Formula & Space group & Case & observed & Functional & Remark & top zone-centre optical mode [cm^-1] \\
\hline
B2 ruthenium aluminide & Pm$\bar{3}$m, No. 221 & - & - & revPBE & without LO-TO splitting & 308 \\
t-hafnium oxide & - & - & HfO2 (P21/c): highest zone-centre phonon = 773 cm⁻¹ (Raman scattering) & SevenNet-l3i5 (machine-learned potential) & without LO-TO splitting & 671 \\
SnGeSi6 & P-42m & at 0.5 GPa & - & GFN1-xTB (tight binding) & without LO-TO splitting & 450 \\
trigonal GaInPSb & P3m1, No. 156 & under biaxial strain of -1% in the (0001) plane & - & PET-MAD-S 1.6 (machine-learned potential) & without LO-TO splitting & 308 \\
MoS$_{4}$W & - & atomically thin sheet, uniaxially strained by +3.2% along a shortest lattice vector & - & PET-OMat-S+D3(BJ) (machine-learned potential) & without LO-TO splitting & 449 \\
tetragonal zirconia & P4$_{2}$/nmc, No. 137 & - & highest zone-centre phonon = 648 cm⁻¹ (tetragonal, powder, Raman spectroscopy) & DFT-PBE & without LO-TO splitting & 620 \\
MgCdZnSe3 & P3m1 & - & - & DFT-PBEsol & without LO-TO splitting & 299 \\
monoclinic ClF$_{4}$Ge$_{4}$N & Cm, No. 8 & - & - & rVV10 & without LO-TO splitting & 685 \\
tetragonal InN$_{3}$Sc$_{2}$ & P4/mmm, No. 123 & uniaxial ε_[001] = +4.5%, ε$_{⊥}$ = 0 & - & MACE-MPA-0 (machine-learned potential) & without LO-TO splitting & 510 \\
tetragonal AsIn$_{2}$P & P$\bar{4}$m2, No. 115 & - & - & DFT (LDA) & without LO-TO splitting & 304 \\
half-Heusler ScAuSn & F-43m & +1.5% uniaxial strain along [001] & - & DFT-PBEsol & without LO-TO splitting & 204 \\
orthorhombic Cl$_{5}$Hf$_{2}$SiSr$_{2}$ & Immm, No. 71 & - & - & MACE-MPA-0 (machine-learned potential) & without LO-TO splitting & 380 \\
hexagonal-diamond germanium & P6$_{3}$/mmc, No. 194 & under biaxial strain of -0.8% in the (10$\bar{1}$0) plane & unstrained Ge (4-layer polytype, P63/mmc): highest zone-centre phonon = 299 cm⁻¹ (powder, Raman) & GFN1-xTB (tight binding) & without LO-TO splitting & 235 \\
ScBiO2Se & I4mm & - & - & MACE-MPA-0 (machine-learned potential) & without LO-TO splitting & 486 \\
cubic CdMg$_{2}$ & Fm$\bar{3}$m, No. 225 & - & - & DFT-PBEsol & without LO-TO splitting & 197 \\
tetragonal cadmium tin arsenide & I$\bar{4}$2d, No. 122 & at the lattice parameters of CdGeAs$_{2}$ & - & DFT-PBEsol & without LO-TO splitting & 260 \\
rhombohedral Mg$_{2}$O$_{6}$SiZr & R3, No. 146 & - & - & SevenNet-0 (machine-learned potential) & without LO-TO splitting & 681 \\
orthorhombic Bi$_{2}$O$_{6}$PbTi & Pmm2, No. 25 & - & - & SevenNet-0 (machine-learned potential) & without LO-TO splitting & 850 \\
zincblende cupric oxide & - & - & CuO (monoclinic tenorite, C2/c): highest zone-centre phonon = 633.5 cm⁻¹ (powder, in situ Raman) & DFT-r2SCAN & without LO-TO splitting & 319 \\
tetragonal Ge$_{3}$Si & P$\bar{4}$m2, No. 115 & -3% biaxial (100) strain at constant perpendicular cell length & - & DFT-PBEsol & without LO-TO splitting & 423 \\
YScN2 & I41/amd & - & - & PET-OMat-S (machine-learned potential) & without LO-TO splitting & 471 \\
rhombohedral SiSn & R$\bar{3}$m, No. 166 & - & - & GFN1-xTB (tight binding) & without LO-TO splitting & 482 \\
tetragonal hafnium germanate & I$\bar{4}$m2, No. 119 & - & - & AM05 & without LO-TO splitting & 734 \\
trigonal Ge$_{5}$Si & P$\bar{3}$m1, No. 164 & under biaxial strain of -2% in the (0001) plane & - & PET-OMAD-S (machine-learned potential) & without LO-TO splitting & 399 \\
tetragonal As$_{4}$MgZn$_{5}$ & P$\bar{4}$2m, No. 111 & - & - & PET-OMAD-S (machine-learned potential) & without LO-TO splitting & 285 \\
cubic CoCuPt & F$\bar{4}$3m, No. 216 & - & - & PET-OMat-S (machine-learned potential) & without LO-TO splitting & 255 \\
monoclinic Ge$_{2}$NiPd & P2$_{1}$/m, No. 11 & - & - & PET-OMat-S (machine-learned potential) & without LO-TO splitting & 246 \\
Sb2AlAs3 & I-4m2 & - & - & PBE+D3(BJ) & without LO-TO splitting & 348 \\
tetragonal HZO & I$\bar{4}$m2, No. 119 & - & - & DFT-r2SCAN & without LO-TO splitting & 637 \\
B1 potassium hydride & - & - & - & DFT-PBEsol & without LO-TO splitting & 482 \\
monoclinic HgSTe$_{5}$Zn$_{5}$ & Cm, No. 8 & - & - & Stillinger-Weber (force field) & without LO-TO splitting & 398 \\
orthorhombic As$_{4}$Ga$_{3}$In & Amm2, No. 38 & +4.5% biaxial (001) strain at constant perpendicular cell length & - & GFN1-xTB (tight binding) & without LO-TO splitting & 204 \\